DFT results

crystal & symmetry & system & expt. & method & result \\
\hline
BN & P6$_{3}$mc & - & BN (hexagonal (layered), P63/mmc): smallest direct gap = 6.42 eV (film, 300 K, photocurrent excitation spectroscopy) & HSE & calculated smallest direct gap 8.31 eV \\
Tl$_{2}$Se$_{3}$ & R$\bar{3}$m & - & - & r2SCAN+rVV10 & elastic shear modulus 11 GPa; modulus of elasticity 31 GPa \\
YThFe$_{2}$Rh$_{2}$GeSi$_{3}$ & P4mm & double counting: fixed, bands: pbesol, kelvin: 600 & - & PBEsol+DMFT at 600 K with a fixed double counting & DMFT magnetic-ion character of the band-edge states (lesser of the two edge values, 0 if there is no gap or a broad band defines it) 0.00 % \\
Fe5OsAl2 & P-4m2 & - & - & r²SCAN & magnetocrystalline anisotropy field from self-consistent r2SCAN calculations 1.3 T; κ (magnetic hardness, r2SCAN, self-consistent) 0.66; (BH)max upper limit (r2SCAN, self-consistent) 445 kJ/m³; magnetization μ_0M (r2SCAN) 1.50 T \\
GaNbWO$_{6}$ & Cmmm & - & - & r²SCAN & cell volume per atom 10.9 A^3/atom \\
NiF3 & C2/c & - & - & r2SCAN+U & maximum magnetic moment on an individual atom 1.00 μ_B; J$_{s}$ 0.27 T; spin polarization ratio at the Fermi energy (absolute value) 100 % \\
CoSi$_{2}$P$_{3}$ & Imm2 & - & - & GGA-PBEsol & formation energy from the elements -0.24 eV/atom \\
ReFe$_{16}$Al$_{34}$ & I4/m & - & - & r²SCAN & formation energy from the elements -0.25 eV/atom \\